{"compound": "cubic Li9NO3", "space_group": "Pm-3m, no. 221", "method": "MACE-MPA-0+D3(BJ) (machine-learned potential)", "vL (polycrystal) [km s⁻¹]": 9.885, "transverse elastic wave velocity in the polycrystal [km s⁻¹]": 5.981, "ΘD (elastic) [K]": 984.2}
{"compound": "cubic Zr6AlSnC2", "space_group": "Fm-3m, no. 225", "method": "MACE-MPA-0 (machine-learned potential)", "vL (polycrystal) [km s⁻¹]": 5.837, "transverse elastic wave velocity in the polycrystal [km s⁻¹]": 3.202, "ΘD (elastic) [K]": 400.5}
{"compound": "cubic V3InN", "space_group": "Pm-3m, no. 221", "method": "PET-OMAD-S (machine-learned potential)", "vL (polycrystal) [km s⁻¹]": 6.305, "transverse elastic wave velocity in the polycrystal [km s⁻¹]": 3.249, "ΘD (elastic) [K]": 466.4}
{"compound": "monoclinic In2AlP2As", "space_group": "Cm, no. 8", "method": "r2SCAN meta-GGA", "vL (polycrystal) [km s⁻¹]": 5.231, "transverse elastic wave velocity in the polycrystal [km s⁻¹]": 2.907, "ΘD (elastic) [K]": 331.2}
{"compound": "cubic Nb6NiCu", "space_group": "Pm-3, no. 200", "method": "SevenNet-l3i5 (machine-learned potential)", "vL (polycrystal) [km s⁻¹]": 5.352, "transverse elastic wave velocity in the polycrystal [km s⁻¹]": 2.413, "ΘD (elastic) [K]": 316.5}
{"compound": "Fe7Cu", "space_group": "Fm-3m", "method": "SevenNet-l3i5 (machine-learned potential)", "vL (polycrystal) [km s⁻¹]": 4.353, "transverse elastic wave velocity in the polycrystal [km s⁻¹]": 2.056, "ΘD (elastic) [K]": 301.4}
{"compound": "SmIr3B", "space_group": "Pm-3m", "method": "SevenNet-l3i5 (machine-learned potential)", "vL (polycrystal) [km s⁻¹]": 4.196, "transverse elastic wave velocity in the polycrystal [km s⁻¹]": 1.904, "ΘD (elastic) [K]": 255.6}
{"compound": "cubic RuPd3", "space_group": "Pm-3m, no. 221", "method": "PET-OMat-S (machine-learned potential)", "vL (polycrystal) [km s⁻¹]": 4.887, "transverse elastic wave velocity in the polycrystal [km s⁻¹]": 2.543, "ΘD (elastic) [K]": 344.5}
{"compound": "tetragonal Mg2GdLi", "space_group": "I4/mmm, no. 139", "method": "DFT (PBEsol)", "vL (polycrystal) [km s⁻¹]": 3.521, "transverse elastic wave velocity in the polycrystal [km s⁻¹]": 1.736, "ΘD (elastic) [K]": 201.1}
{"compound": "Ag", "space_group": "Fm-3m", "method": "SevenNet-l3i5 (machine-learned potential)", "vL (polycrystal) [km s⁻¹]": 3.508, "transverse elastic wave velocity in the polycrystal [km s⁻¹]": 1.476, "ΘD (elastic) [K]": 189.4, "lab value": "longitudinal speed of sound 3.65 km/s (isotropic), transverse speed of sound 1.61 km/s (polycrystal, 295 K), Debye temperature 215 K (fcc)"}
{"compound": "tetragonal Co4Pt5Cu", "space_group": "P4/mmm, no. 123", "method": "DFT (PBEsol)", "vL (polycrystal) [km s⁻¹]": 4.964, "transverse elastic wave velocity in the polycrystal [km s⁻¹]": 2.667, "ΘD (elastic) [K]": 376.8}
{"compound": "tetragonal Rh2CoGe", "space_group": "I4/mmm, no. 139", "method": "r2SCAN meta-GGA", "remark": "doubtful: it relaxed to a cell whose proportions differ from the given one's by over 8%", "vL (polycrystal) [km s⁻¹]": 5.463, "transverse elastic wave velocity in the polycrystal [km s⁻¹]": 2.617, "ΘD (elastic) [K]": 370.8}
{"compound": "orthorhombic SrCu3O4", "space_group": "Cmmm, no. 65", "method": "DFT (PBEsol)", "vL (polycrystal) [km s⁻¹]": 5.231, "transverse elastic wave velocity in the polycrystal [km s⁻¹]": 2.730, "ΘD (elastic) [K]": 385.4}
{"compound": "cubic CaMgAl4", "space_group": "F-43m, no. 216", "method": "MACE-MPA-0 (machine-learned potential)", "vL (polycrystal) [km s⁻¹]": 6.270, "transverse elastic wave velocity in the polycrystal [km s⁻¹]": 3.353, "ΘD (elastic) [K]": 410.2}
{"compound": "cubic Ba2CoOsO6", "space_group": "Fm-3m, no. 225", "method": "DFT (PBEsol)", "remark": "not the ground state", "vL (polycrystal) [km s⁻¹]": 5.308, "transverse elastic wave velocity in the polycrystal [km s⁻¹]": 2.680, "ΘD (elastic) [K]": 384.2}
{"compound": "rhombohedral La2GaTe", "space_group": "R-3m, no. 166", "method": "r2SCAN meta-GGA", "vL (polycrystal) [km s⁻¹]": 3.691, "transverse elastic wave velocity in the polycrystal [km s⁻¹]": 1.923, "ΘD (elastic) [K]": 199.7}